{"compound": "cubic SrVO3", "space_group": "Pm-3m", "system": "+1% biaxial strain in the (111) plane", "method": "PBE", "magnetic moment per atom [μ_B/atom]": 0.0}
{"compound": "hexagonal Re2Y", "space_group": "P63/mmc, #194", "method": "PBE", "formation energy per atom [eV per atom]": -0.2, "measured": "formation enthalpy = -32.45 kcal/mol (298 K)"}
{"compound": "GeCr2SiSe6", "space_group": "R3", "method": "LDA", "largest atomic spin magnetic moment [μB]": 3.274}
{"compound": "monoclinic CNi2S2Te", "space_group": "P21, #4", "system": "-0.5% isotropic strain within the (001) plane", "method": "PBE", "density of states within about 0.4 eV of the Fermi energy [states/eV per atom]": 0.553, "strain energy [meV per atom]": 0.400, "mean in-plane stress σ∥ (positive = tensile) [GPa]": -0.733}
{"compound": "Ta", "space_group": "Im-3m", "method": "PET-MAD-S 1.6 (machine-learned potential)", "mean atomic volume [A^3/atom]": 18, "measured": "volume = 18.01 Å³/atom (diffraction)"}
{"compound": "tetragonal Ag2CeGa2", "space_group": "I4/mmm, #139", "method": "SCAN", "remark": "doubtful", "density of states within about 0.2 eV of the Fermi energy [states/eV per atom]": 0.741, "spin polarization near the Fermi level [%]": 28.67}
{"compound": "orthorhombic Ca2O6Tl3V", "space_group": "Fddd, #70", "method": "r²SCAN", "largest atomic spin magnetic moment [μB]": 0.000}
{"compound": "laurite (ruthenium(IV) sulfide)", "system": "at 9 GPa", "method": "PBEsol", "electron effective mass [m_0]": 0.32}
{"compound": "orthorhombic Mo2ReS8W", "space_group": "Pmm2, #25", "method": "GFN1-xTB (tight binding)", "remark": "doubtful: it relaxed to a cell whose proportions differ from the given one's by over 8%", "density of states within about 0.4 eV of the Fermi energy [states/eV per atom]": 0.234, "modulus of rigidity (Hill average) [GPa]": 22.82, "VRH Young's modulus [GPa]": 59.99, "νH": 0.315}
{"compound": "BaMn2Bi2", "space_group": "I4/mmm", "system": "+1.2% biaxial strain in the (100) plane", "method": "SevenNet-l3i5 (machine-learned potential)", "strain energy [meV per atom]": 1.122, "mean in-plane stress σ∥ (positive = tensile) [GPa]": 0.520}
{"compound": "tetragonal CaTiO3 (calcium titanium trioxide)", "space_group": "P4mm, #99", "method": "GW (G0W0 from LDA)", "calculated direct band gap [eV]": 4.819, "measured": "CaTiO3 (orthorhombic perovskite, Pnma): smallest direct gap = 3.5 eV (Gamma-Gamma, approximate)"}
{"compound": "hexagonal CuTi", "space_group": "P-6m2, #187", "method": "EAM (force field)", "remark": "doubtful: it relaxed to a cell whose proportions differ from the given one's by over 8%", "stiffness matrix element C44 [GPa]": 37.00, "νH": 0.345, "longitudinal sound speed in the polycrystalline material [km/s]": 4.794, "isotropic aggregate VS [km/s]": 2.334, "θD^el [K]": 316.1, "measured": "Cu0.5Ti0.5 (alloy, amorphous): Debye temperature = 326 K (calorimetric, melt-spun ribbon, from low-temperature T^3 term, pulse calorimetry); CuTi (amorphous): Poisson's ratio = 0.36 (293 K)"}
{"compound": "Ir2Cl3Br3", "space_group": "Pm", "method": "LDA", "mean atomic volume [A^3/atom]": 24}
{"compound": "MnSiS3", "system": "sheet", "method": "LDA", "remark": "doubtful", "electron work function [eV]": 4.5}
{"compound": "tetragonal NbO4V", "space_group": "I41md, #109", "system": "at the lattice parameters of TiVO4", "method": "revPBE", "density of states within about 0.4 eV of the Fermi energy [states/eV per atom]": 0.362, "spin polarization near the Fermi level [%]": 74.42, "largest atomic spin magnetic moment [μB]": 1.538}
{"compound": "HfNbIr2O8", "space_group": "C2/m", "system": "+2% uniaxial strain along [001]", "method": "PBEsol", "density of states within about 0.4 eV of the Fermi energy [states/eV per atom]": 0.310, "strain energy [meV per atom]": 0.805, "uniaxial stress σ (positive in tension) [GPa]": 1.468}